{"formula": "AcNbO4", "sg": "P2/c", "xc": "the RPA on formation and cohesion (on r2SCAN's orbitals)", "compound formation energy from RPA total energies [eV per atom]": -3.26, "E_coh (RPA) [eV per atom]": 6.71}
{"formula": "CaCuBi", "sg": "P63/mmc", "xc": "the RPA on formation and cohesion (on r2SCAN's orbitals)", "compound formation energy from RPA total energies [eV per atom]": -0.58, "E_coh (RPA) [eV per atom]": 3.02}
{"formula": "NdB6", "sg": "Pm-3m", "xc": "the RPA on formation and cohesion (on r2SCAN's orbitals)", "compound formation energy from RPA total energies [eV per atom]": -0.43, "expt.": "formation enthalpy = -327 kJ/mol (at 298 K)"}
{"formula": "BaZn3Al2", "sg": "Cmcm", "xc": "the RPA on formation and cohesion (on r2SCAN's orbitals)", "compound formation energy from RPA total energies [eV per atom]": -0.22, "E_coh (RPA) [eV per atom]": 2.15}